{"compound": "EuTa2O6", "space_group": "P4/mmm", "system": "-2.4% biaxial strain in the (001) plane", "observed": "unstrained EuTa2O6 (Pmmm): volume 13.02 Å³/atom (diffraction)", "method": "DFT (PBE)", "volume per atom [Å^3/atom]": 13.5}
{"compound": "GaIn2AsSb2", "space_group": "Imm2", "method": "DFT (PBEsol)", "volume per atom [Å^3/atom]": 30.3}
{"compound": "ZnSnGe2O4", "space_group": "I4mm", "method": "rev-vdW-DF2", "lattice constant a [angstrom]": 3.701, "length of lattice vector c [angstrom]": 17.41, "mass per unit volume [g/cm³]": 5.478, "⟨dNN⟩ [angstrom]": 2.071}
{"compound": "PbZr3O4H6", "space_group": "Fm-3m", "system": "12 GPa", "method": "DFT (PBEsol)", "volume per atom [Å^3/atom]": 9.8}
{"compound": "MgCoO2", "space_group": "Pmn21", "method": "DFT (PBEsol)", "net magnetic moment μ [μ_B/atom]": 0.75}
{"compound": "ZrTiMo2Si4", "space_group": "Pmm2", "system": "-2% uniaxial strain along [001]", "method": "DFT (PBE)", "average DOS within approximately ±0.2 eV of the Fermi level [states/eV per atom]": 0.531, "stress along the uniaxial loading direction (positive for tension) [GPa]": -2.594}
{"compound": "ZrTiGe2Si2", "space_group": "P2", "system": "+0.5% biaxial strain in the (001) plane", "method": "DFT (PBE)", "volume per atom [Å^3/atom]": 16.5}
{"compound": "rubidium hafnium chloride", "space_group": "Fm-3m", "system": "constrained to the Cs2HfCl6 lattice", "method": "WC", "calculated energy band gap [eV]": 4.17}
{"compound": "Cs4SnS4", "space_group": "P-43m", "method": "PBEsol0", "calculated energy band gap [eV]": 3.86}
{"compound": "NaIn3", "space_group": "Pm-3m", "method": "DFT (PBEsol)", "isotropic shear modulus μ (Hill approximation) [GPa]": 13.93, "VRH Young's modulus [GPa]": 36.85, "C11 [GPa]": 50.24, "C12 [GPa]": 26.81, "C44 [GPa]": 15.63, "ν (Hill average)": 0.323}
{"compound": "Ge4SSeTe2", "system": "2D slab", "method": "DFT-LDA", "hole eff. mass (directional harmonic avg.) [m_0]": 0.099}
{"compound": "RhCo", "space_group": "R-3m", "system": "4.5 GPa", "method": "DFT-LDA", "remark": "doubtful", "volume per atom [Å^3/atom]": 11.6}
{"compound": "NbP", "space_group": "I41md", "system": "+1.6% biaxial strain in the (001) plane, other dimensions held", "method": "PET-OMAD-S (machine-learned potential)", "lowest zone-centre optic mode frequency (negative when imaginary) [cm⁻¹]": 163.9}
{"compound": "NaCl-type aluminum antimonide", "method": "optB88-vdW", "average DOS within approximately ±0.2 eV of the Fermi level [states/eV per atom]": 0.612, "average Fermi velocity [10⁵ m/s]": 8.423}
{"compound": "AuSn8Sb", "space_group": "C222", "method": "PW91", "remark": "doubtful: it includes the strain energy of another functional's geometry", "E_f [eV atom⁻¹]": 0.04}
{"compound": "GeSi3O8", "space_group": "C2", "system": "biaxial ε∥ = -2%, (001) plane", "method": "DFT (PBEsol)", "largest O–ligand distance in the first coordination shell [angstrom]": 1.761, "out-of-plane strain ε⊥ for the (001) orientation [%]": -0.019}
{"compound": "rock-salt SrO", "space_group": "Fm-3m", "observed": "density 4.99 g/cm³ (cubic, single crystal, 300 K), a = 5.15 Å (rock salt)", "method": "DFT (PBE)", "mass per unit volume [g/cm³]": 4.880, "⟨dNN⟩ [angstrom]": 2.603, "lattice constant a [angstrom]": 5.205, "mean distance between the strontium site and the 6 closest atoms [angstrom]": 2.603}
{"compound": "beta-trilithium phosphate", "observed": "formation enthalpy -2096 kJ/mol (powder, 298.15 K, evaluated thermochemical data)", "method": "BLYP", "E_f [eV atom⁻¹]": -2.44}
{"compound": "ZrSn2S6", "system": "2D slab", "method": "vdW-DF-cx", "ionization potential (IP) [eV]": 6.66}
{"compound": "GaAl2As3", "space_group": "P3m1", "method": "GFN1-xTB (tight binding)", "volume per atom [Å^3/atom]": 22.4}
{"compound": "CdZnSeTe", "space_group": "P3m1", "method": "r2SCAN meta-GGA", "E_f [eV atom⁻¹]": -0.67}
{"compound": "hexagonal-diamond germanium", "space_group": "P6_3/mmc", "method": "PET-MAD-S 1.6 (machine-learned potential)", "lowest zone-centre optic mode frequency (negative when imaginary) [cm⁻¹]": 60.46}
{"compound": "silicon dicarbide", "space_group": "P-3m1", "system": "under biaxial strain of +1% in the (0001) plane, other dimensions fixed", "method": "DFT (PBEsol)", "calculated energy band gap [eV]": 0.18}
{"compound": "NiCu2", "space_group": "I4/mmm", "method": "r2SCAN meta-GGA", "volume per atom [Å^3/atom]": 11.0}
{"compound": "defect chalcopyrite zinc thiogallate", "method": "HSE06@PBE", "calculated energy band gap [eV]": 3.47}
{"compound": "FeCoPdNi", "space_group": "Pmmm", "method": "SevenNet-l3i5 (machine-learned potential)", "E_f [eV atom⁻¹]": 0.00}
{"compound": "Al3B5N8", "space_group": "Pmm2", "system": "2 GPa", "method": "r2SCAN meta-GGA", "calculated smallest valence-to-conduction band gap at the same k-point [eV]": 3.338}
{"compound": "EuSrS2", "space_group": "P4/mmm", "method": "DFT (PBE)", "average DOS within approximately ±0.2 eV of the Fermi level [states/eV per atom]": 0.416, "average Fermi velocity [10⁵ m/s]": 1.239, "spin polarization around the Fermi energy [%]": 85.93, "max. atomic spin moment ms [μB]": 6.760}
{"compound": "Mn2PtNi5", "space_group": "P4/mmm", "system": "uniaxially strained by -3% along [100]", "method": "PET-OMat-S (machine-learned potential)", "volume per atom [Å^3/atom]": 11.8}
{"compound": "PtNiSi2", "space_group": "Pmn2_1", "method": "PET-OMAD-S (machine-learned potential)", "volume per atom [Å^3/atom]": 13.4}
{"compound": "WRe3O12", "space_group": "Pmm2", "method": "vdW-DF", "volume per atom [Å^3/atom]": 13.6}
{"compound": "Ga2PAs", "space_group": "Cm", "observed": "GaP0.5As0.5 (alloy, F-43m): smallest direct gap 2.04 eV (polycrystal, 1e+17 carriers per cm³, 300 K, electroreflectance)", "method": "HSE06@PBE", "calculated smallest valence-to-conduction band gap at the same k-point [eV]": 1.684}